First-principles data

cubic CsRb2CrO3 (P2_13) / PBE+U / volume per atom 26 A^3/atom
rhombohedral KPt2S3 (R-3m) / PBEsol / formation enthalpy -0.7 eV atom⁻¹
monoclinic scandium orthoaluminate (C2/m) / PBE / min. Al–1NN distance 1.810 angstrom / longest Al bond length in the first coordination shell 2.139 angstrom
hexagonal tungsten monocarbide (P6_3mc) / rev-vdW-DF2 / Debye temperature (elastic) 323.9 K; vs measured: WC (P-6m2): Debye temperature 621 K (calorimetric, per gram-atom basis, average or preferred value, low-temperature heat capacity)
rhombohedral InAl3O6 (R3) / r²SCAN / volume per atom 9 A^3/atom
Hg4SeTe3 (P-43m), -2.4% uniaxial strain along [111] / PBE0 (remark: doubtful: the step to a band edge, which was taken from another method's bands, may not hold here) / theoretical lowest direct band-gap energy E_dir 0.814 eV
hexagonal SbVSe4 (P-6m2), +1% biaxial strain in the (11-20) plane / PBE+D3(BJ) / strain perpendicular to the (11-20) plane -0.422 %
trigonal Sr3Hf2SnO9 (P-3m1) / LDA (remark: doubtful: it includes the strain energy of another functional's geometry) / formation enthalpy -3.4 eV atom⁻¹
tetragonal AuNi6Al (P4/mmm) / PET-OMat-S (machine-learned potential) / bulk modulus K 183 GPa
PrBiTe2Cl2 (P4mm) / HSE03 / maximum site-projected spin moment 1.910 μ_B
orthorhombic perovskite rubidium niobate, +2.4% uniaxial strain along [001], other dimensions held / PBEsol / static εr 96; vs measured: unstrained RbNbO3 (Amm2): static permittivity 76 (powder, 200 K, dielectric measurement)
tetragonal Mg2PdZn (P4/mmm), +1% uniaxial strain along [001], other dimensions held / PET-OMat-S (machine-learned potential) / minimum optical phonon frequency ω_min at the Γ point (imaginary modes negative) 95.09 cm⁻¹
double perovskite dicesium sodium yttrium hexachloride / HSE06 / theoretical electronic band gap 6.6 eV
AgAl (R-3m), started as CuPt type / PET-MAD-S 1.6 (machine-learned potential) / volume per atom 16 A^3/atom
rhombohedral barium metatitanate (R3m), -2.4% biaxial strain in the (0001) plane / PET-OMat-S+D3(BJ) (machine-learned potential) / volume per atom 13 A^3/atom; vs measured: unstrained BaTiO3 (R3m): volume 12.83 Å³/atom (diffraction)
Au7GeSi (P3m1) / WC / density of states N(E) averaged over approximately EF ± 0.2 eV 0.327 states/eV per atom
diyttrium trisulfide, nanosheet / HSE06@PBE / CBM depth below vacuum 4.2 eV
fluorite-type PtGa2 / RPBE / formation enthalpy -0.6 eV atom⁻¹
rhombohedral Sn2SeTe (R-3m) / PBEsol / density ρ 6.442 g/cc / mean NN distance 3.025 angstrom / length of lattice vector a 4.332 angstrom / unit-cell parameter c 21.12 angstrom / ⟨d⟩ from the Sn site to its 6 NNs 3.060 angstrom
tetragonal Nb4NiSi (P4/mcc) / MACE-MPA-0 (machine-learned potential) / formation enthalpy -0.4 eV atom⁻¹
orthorhombic LaLuAl2O6 (Imm2) / PBE / volume per atom 11 A^3/atom
orthorhombic MoReCo2P2 (Pmn2_1) / PET-OMat-S (machine-learned potential) / volume per atom 12 A^3/atom
trigonal Mg3Zn2CdS3Se3 (P31m), +2.4% uniaxial strain along [0001], other dimensions held / PBEsol / harmonic average of the effective mass of holes over crystal directions 0.334 m₀ / strain energy per atom 3.746 meV per atom / uniaxial stress (+ tensile, − compressive) 2.128 GPa
KLuF4 (R-3m) / PBE0@PBE / theoretical lowest direct band-gap energy E_dir 10.62 eV